Simulation summary

Bi2MnTe4 (No. 166); HSE06+D3 (remark: D3 may have made this false); spin moment of Mn: 4.54 μB; vs experiment: ordered moment = 4.04 μB (for Mn, 10 K, neutron powder diffraction)
tetragonal AgGaS2; rVV10; bulk modulus: 62 GPa; vs experiment: bulk modulus = 66.8 GPa